First-principles data

SiGe (Pm, #6), -2% uniaxial strain along [001]; PBEsol; frequency of the lowest Γ-point optical mode (negative values denote imaginary frequencies): 60.35 cm⁻¹
zinc-blende SnGe; PBE; volume: 31 Å3/atom
ZrZnO2Br2 (P4mm, #99); PBE+D3(BJ) (remark: without LO-TO splitting); maximum zone-center phonon frequency (no LO-TO splitting): 584 cm⁻¹
Ni3CoFe4 (P4mm, #99); PET-OMat-S (machine-learned potential); volume: 11 Å3/atom
TiSnBa2O6 (Fm-3m, #225), +2% biaxial strain in the (001) plane, other dimensions held; rigid-ion Morse (force field) (remark: without LO-TO splitting); maximum zone-center phonon frequency (no LO-TO splitting): 748 cm⁻¹
AlCuRbN2 (P-4m2, #115), -0.5% biaxial strain in the (001) plane; PBE; a: 3.666 angstrom; unit-cell edge length c: 6.369 angstrom; calculated density: 3.957 g/cc; average nearest-neighbor distance: 2.196 angstrom; shortest Cu–neighbor distance in the first coordination shell: 1.985 angstrom; longest Cu bond length in the first coordination shell: 1.985 angstrom
Hf2SrBaO6 (Pmm2, #25), +3% biaxial strain in the (100) plane, other dimensions held; SevenNet-l3i5+D3(BJ) (machine-learned potential); ΔE vs. the undeformed cell: 29.85 meV/atom; mean in-plane stress (negative in compression): 9.979 GPa
Hg3S2Se (I-4m2, #119); PBEsol; calculated density: 7.734 g/cc; average nearest-neighbor distance: 2.573 angstrom; a: 4.228 angstrom; unit-cell edge length c: 17.89 angstrom; mean Hg-site bond distance (CN = 4): 2.588 angstrom
Mn2YLiF8 (I422, #97); r2SCAN; magnetic moment: 0.0 Bohr magnetons per atom
TiNbGeSi3 (C2); PBEsol; volume: 14 Å3/atom
Mg3Ir (P63/mmc); r2SCAN (remark: doubtful); density of states N(E) averaged over approximately E_F ± 0.2 eV: 0.304 states/eV per atom
Sc2GeSiO7 (Cm, #8), on the lattice of In2GeSiO7; PBEsol; theoretical smallest valence-to-conduction band gap at the same k-point: 4.343 eV
Ge5Si3 (P3m1, #156), at 6 GPa; Tersoff (force field); frequency of the lowest Γ-point optical mode (negative values denote imaginary frequencies): 79.21 cm⁻¹
Li2S (dilithium sulfide) (Pn-3m, #224); PBEsol; volume: 23 Å3/atom [measured: Li2S (Fm-3m): volume = 15.62 Å³/atom (diffraction)]
PbZrSr2S6 (P-3m1, #164), at 4.5 GPa; PET-OMat-S (machine-learned potential); volume: 23 Å3/atom
YScO3 (yttrium orthoscandate) (P63/mmc, #194), +1.2% biaxial strain in the (10-10) plane; PBE; ΔE vs. the undeformed cell: 2.667 meV/atom; mean in-plane stress (negative in compression): 2.695 GPa
α-caesium lead chloride, -0.8% biaxial strain in the (001) plane; WC; theoretical band gap E_g: 1.9 eV
PtRu2 (R32, #155); r2SCAN+rVV10; density of states N(E) averaged over approximately E_F ± 0.2 eV: 1.012 states/eV per atom
NbLuSi2 (Pmc21, #26); PET-OMAD-S (machine-learned potential); volume: 17 Å3/atom
Ag (metallic silver); PBEsol; single-crystal elastic constant C44: 53.24 GPa [measured: C44 = 45.4 GPa (cubic, 298 K)]
Ni2Co3Si10 (C2/m, #12); GFN1-xTB (tight binding); volume: 14 Å3/atom
GaAlPAs (Fmm2, #42); PBE0@PBE; theoretical band gap E_g: 2.5 eV
β-NbRu; PBEsol; volume: 16 Å3/atom [measured: volume = 16.14 Å³/atom (diffraction)]
ScFeLa2O6 (P4/mmm, #123); HSE06; theoretical band gap E_g: 0.0 eV